Calculated properties

Crystal	Symmetry	System	expt.	Functional	Remark	Highest optical phonon frequency at Γ [cm-1]
Ni3Ga	Pm-3m	lattice parameters set to Ni3Si values	-	DFT-PBE	without LO-TO splitting	312
Sn2ZnSeTe2	P3m1	-	-	DFT-PBE	without LO-TO splitting	173
SrLi	Pm-3m	-	-	DFT-PBEsol	without LO-TO splitting	232
NiRu	P4/mmm	-	-	revPBE	without LO-TO splitting	223
Fe7IrMnNi5	P4mm	-	-	MACE-MPA-0 (machine-learned potential)	without LO-TO splitting	248
ZrTaC2	P4/mmm	-	-	PET-MAD-S 1.6 (machine-learned potential)	without LO-TO splitting	606
CuPt-ordered InGaAs2	R3m	-0.5% biaxial strain in the (0001) plane	-	DFT-PBEsol	without LO-TO splitting	252
galena (PbS)	Fm-3m	-	highest zone-centre phonon 65 cm⁻¹ (at 300 K)	WC	without LO-TO splitting	72
TaRuN2	P3m1	-	-	PET-MAD-S 1.6 (machine-learned potential)	without LO-TO splitting	662
rhombohedral bismuth	R-3m	(0001) plane strained biaxially by -1%	unstrained Bi (rhombohedral, R-3m): highest zone-centre phonon 100 cm⁻¹ (inelastic neutron scattering)	PET-OMat-S (machine-learned potential)	without LO-TO splitting	95
L10 AuAg	P4/mmm	+1% biaxial strain in the (100) plane	-	SevenNet-l3i5 (machine-learned potential)	without LO-TO splitting	146
matlockite (PbFCl)	P4/nmm	-	-	DFT-PBEsol	without LO-TO splitting	288
BFN (Ba2FeNbO6)	Fm-3m	-	-	DFT-PBEsol	without LO-TO splitting	744
PbCdSeTe	P3m1	-	-	DFT-PBEsol	without LO-TO splitting	170
wurtzite aluminum nitride	P63mc	(10-10) plane strained biaxially by +0.8%	AlN (F-43m): highest zone-centre phonon 646 cm⁻¹ (film, infrared spectroscopic ellipsometry)	DFT-PBEsol	without LO-TO splitting	706
barium ditelluride (BaTe2)	I4/mcm	+2% biaxial strain parallel to (001), zero out-of-plane strain	-	DFT-PBE	without LO-TO splitting	164
CoNiC4	R-3m	-	-	PET-OMat-S (machine-learned potential)	without LO-TO splitting	586
ordered InP0.5As0.5	P-4m2	-2% [001] uniaxial strain	-	DFT-PBEsol	without LO-TO splitting	300
AgIn	C2/m	+1.5% biaxial strain in the (001) plane	-	DFT-PBEsol	without LO-TO splitting	161
CuNiAl	Pmmm	-	-	DFT-PBEsol	without LO-TO splitting	403
ZrZnP	P-62m	-	-	SevenNet-l3i5 (machine-learned potential)	without LO-TO splitting	286
ScGaAlN3	P3m1	-	-	DFT-PBEsol	without LO-TO splitting	701
ordered AlTe0.25Se0.25S0.5	P3m1	-	-	PBE+D3	without LO-TO splitting	466
Sr2PtTeO6	I4/m	-	-	SevenNet-l3i5 (machine-learned potential)	without LO-TO splitting	470